| formula | symmetry | theory | bulk modulus [GPa] | measured |
|---|---|---|---|---|
| CoZn2TeO6 | C2/c, no. 15 | r2SCAN+U | 132 | - |
| Hg2Mg2Te3Se | C2, no. 5 | r2SCAN+rVV10 | 42 | - |
| Ag3NO3Se | P213, no. 198 | r2SCAN+rVV10 | 44 | - |
| DyCu4Hg | F-43m | DFT-r2SCAN | 122 | - |
| LiMg5In4 | P-1 | DFT-r2SCAN | 44 | - |
| Pd2Ca2Si | Fdd2, no. 43 | DFT (LDA) | 75 | - |
| Cs3AlTe3 | P21/c | r2SCAN+rVV10 | 13 | - |
| TlLi3Cl6 | C2/m, no. 12 | DFT-r2SCAN | 20 | - |
| AlRh2Y2 | Immm, no. 71 | DFT-r2SCAN | 112 | - |
| Mn2YbSb2 | P-3m1, no. 164 | DFT-r2SCAN | 49 | bulk modulus 42.17 GPa (single crystal, single-crystal XRD in a diamond anvil cell) |
| AgTe2 | Pa-3, no. 205 | r2SCAN+rVV10 | 50 | - |
| CdSnSb2 | I-42d | r2SCAN+rVV10 | 45 | - |
| Hf5O2 | C2/c | DFT-r2SCAN | 168 | - |
| antiperovskite Mn3InN | Pm-3m | DFT-r2SCAN | 102 | - |
| MnGe2Se4 | R-3m, no. 166 | DFT-r2SCAN | 33 | - |
| GaSr3P3 | Cmce, no. 64 | DFT-r2SCAN | 51 | - |
| alpha-Ti2O3 | - | DFT-r2SCAN | 231 | bulk modulus 206 GPa (powder, synchrotron X-ray diffraction in a diamond anvil cell) |
| Na2Ni(C3H2O3N3)4·6H2O | P-1, no. 2 | r2SCAN+rVV10 | 34 | - |
| VP4 | C2/c, no. 15 | DFT-r2SCAN | 83 | - |
| pyrochlore Sn2Ho2O7 | - | DFT-r2SCAN | 191 | - |
| TiNb3S6 | P6322 | DFT-r2SCAN | 97 | - |
| Ir6Nb2B | Fm-3m, no. 225 | DFT-r2SCAN | 323 | - |
| InAgK | P21/m, no. 11 | DFT-r2SCAN | 20 | - |
| IrNiCl6 | C2, no. 5 | r2SCAN+rVV10 | 27 | - |
| WAl20Y11O48 | F222, no. 22 | DFT-r2SCAN | 190 | - |
| Sn2CuSb3 | Cc, no. 9 | r2SCAN+rVV10 | 52 | - |
| Sc15NbGe32 | Cm | DFT-r2SCAN | 89 | - |
| MnB12S11O54 | P1 | r2SCAN+rVV10 | 41 | - |
| Na3Fe5O9 | C2/c | r2SCAN+rVV10 | 96 | - |
| RuNbB | Pmma, no. 51 | DFT-r2SCAN | 288 | - |
| Pd5CaAs2 | Immm, no. 71 | DFT-r2SCAN | 120 | - |
| YAl31C16Se8S8 | P1 | DFT-r2SCAN | 112 | - |